DFT results

Task: estimate the DFT-r2SCAN result for the (010) surface of B3SbAs2 (Imm2) (10.5 Å film).
Answer: E_surf 1.62 J/m²

Task: estimate the DFT-r2SCAN result for a (0 0 1) slab of IrNa₄O₄ (I4/m) (7.1 Å film) (remark: doubtful).
Answer: magnetic moment 0.33 μ_B/atom

Q: What does DFT-r2SCAN give for Zr_Nb (site 1 of 2) in Nb₃Sb (P4₂/mmc) (under -2.4% of biaxial strain in the (001) plane, 1 in 24) (remark: doubtful: it includes the strain energy of another functional's geometry)?
A: The substitutional energy is 0.37 eV.

Task: estimate the DFT-r2SCAN result for a (1 1 0) slab of chalcopyrite copper indium diselenide (I4̄2d) (12.2 Å film).
Answer: E_vac − E_VBM 5.12 eV
When CuInSe2 (I-42d) is measured, the ionisation energy is 5.65 eV (single crystal, (011) face, photoelectron spectroscopy).